Computed values

[PBEsol] Ga3AlAsP2Sb [Aem2, No. 39], Hg_Al, 1 out of 4 (remark: doubtful): substitution energy = 1.45 eV
[LDA] PbSeO3 [P21/m], sheet, 1 layer: ionization potential = 5.88 eV
[PBE] PtCrSb2 [P-3m1, No. 164], (10-10) surface, 14.3-Å-thick slab: density of states within about 0.2 eV of the Fermi level = 0.456 states/eV per atom, spin polarisation near the Fermi level = 15.60 %, largest spin moment on one atom = 3.737 μB
[PBE] Sn4GeCSi10 [Pm, No. 6]: volume = 22.6 Å³ per atom
[PBEsol] CoNi2Cu2 [I4/mmm], (110) surface, 6.9 Å film: work function = 4.81 eV
[PBEsol] TaMn2Al [Fm-3m, No. 225], (110) surface, 6.3-Å-thick slab: surface energy = 2.74 J/m²
[HSE03] B2NP [R3m, No. 160], (11-20) surface, 8.7-Å-thick slab: calculated band gap = 0.87 eV
[PBEsol] CsKAgSbCl6 [F-43m, No. 216]: density = 3.496 g/cm³, mean distance to the nearest neighbour = 2.849 Å, lattice constant a = 10.53 Å, mean distance from Cs to its 12 nearest neighbours = 3.722 Å, mean distance from K to its 12 nearest neighbours = 3.722 Å
[PBE] FeSe [P4/nmm], sheet, 1 layer (remark: doubtful): work function = 4.32 eV [observed: FeSe (P4/nmm): work function 5.05 eV (on the (001) face, by laser photoemission, on a cleaved crystal)]
[PBEsol] cubic perovskite potassium magnesium fluoride, neutral V_F, 35 atoms per supercell: mean outward shift of the defect site's first shell of neighbours = 0.006 Å, largest shift of a host atom = 0.040 Å
[LDA] NiO2 [I4/m], (110) surface, 20.0 Å film (remark: doubtful: it includes the strain energy of another functional's geometry): surface energy = 0.99 J/m²
[PBE+D3(BJ)] HfNbS4 [P2/m], sheet, 1 layer: cleavage energy = 0.50 J/m²
[LDA] tin [P63/mmc, No. 194], (0001) surface, 7.7-Å-thick slab passivated with hydrogen: ionization potential = 4.70 eV
[PBEsol] SnGeSiN4, slab cut parallel to the (100) plane, slab thickness of about 14 Å, indexed in the ordered cell, Sn atoms nearest the surface replaced with Zr: work function = 4.06 eV
[r2SCAN] B2 ScAg: lattice constant a = 3.417 Å [observed: a = 3.412 Å (experimental lattice constant quoted from earlier work)]
[r2SCAN] MnP-type tungsten phosphide [Pnma, No. 62], (001) surface, 12.5-Å-thick slab: work function = 4.89 eV
[r2SCAN] Sc8P3I3 [P-1, No. 2]: density of states within about 0.4 eV of the Fermi level = 0.715 states/eV per atom
[rev-vdW-DF2] NbMoSe3Te [P3m1, No. 156] (remark: doubtful: the average over energy may be far from the value at the Fermi level itself, and can even change the other way): density of states within about 0.4 eV of the Fermi level = 0.474 states/eV per atom
[BLYP] NbWCN [P3m1, No. 156], (11-20) surface, 4.4-Å-thick slab: work function = 3.46 eV
[r²SCAN+D3(BJ)] Ga4TeSeS2 [Cm, No. 8], two-dimensional crystal, 1-layer: mean distance to the nearest neighbour = 2.423 Å, height between the outermost atoms = 4.852 Å, lattice constant a = 3.752 Å, lattice constant b = 6.476 Å
[r²SCAN+rVV10] WSeTe [R3m, No. 160], two-dimensional crystal, layer count 2 (remark: doubtful): ionization potential = 5.49 eV
[r2SCAN] ZnGaAlO4 [Imma, No. 74]: lattice constant a = 5.765 Å, lattice constant b = 5.845 Å, lattice constant c = 8.232 Å
[SCC-DFTB (tight binding)] 4H-silver, (0001) surface, 12.1-Å-thick slab: surface energy = 1.07 J/m² [observed: Ag (Fm-3m): mean surface energy 1.14 J/m² (crystal-vapour)]
[PBE+D3(BJ)] CdHg4Se4Te [Imm2], (010) surface, 4.5 Å film: calculated smallest direct gap = 1.081 eV
[LDA] WMo2 [Fmmm, No. 69], (001) surface, 20.0-Å-thick slab: work function = 4.51 eV
[r²SCANh] Sr4MgZnN4 [Cmmm, No. 65], neutral V_Sr (site 2 of 2), 30 atoms per supercell (remark: doubtful): net spin moment of the cell = 2 μB
[PBE] La3YAs4 [I4/mmm], Hf substituting for Y, 1 in 4: substitution energy = 1.41 eV
[optB86b-vdW] ZrN [P63/mmc], (10-10) surface, 8.2 Å film: work function = 3.66 eV [observed: ZrN (Fm-3m): work function 3.9 eV]
[MACE-MPA-0 (machine-learned potential)] Lu4O3S3 [Pm]: shear modulus (Hill average) = 30.13 GPa, Young's modulus (Hill average) = 77.34 GPa, highest zone-centre vibration of the computed cell = 529.0 cm⁻¹, Poisson's ratio (Hill average) = 0.283, longitudinal speed of sound in a polycrystal = 3.622 km/s, transverse speed of sound in a polycrystal = 1.991 km/s
[LDA] MgCd2ZnO4 [P3m1, No. 156] (remark: doubtful: it includes the strain energy of another functional's geometry): energy of formation = -1.76 eV per atom
[PBE+D3(BJ)] Fe3SSe2 [P3m1, No. 156], two-dimensional crystal, 1-layer: calculated band gap = 0.00 eV
[revPBE+D3(BJ)] K2HgO2 [I4/mmm, No. 139], (100) surface, 7.8-Å-thick slab (remark: doubtful: it includes the strain energy of another functional's geometry): surface energy = 0.65 J/m²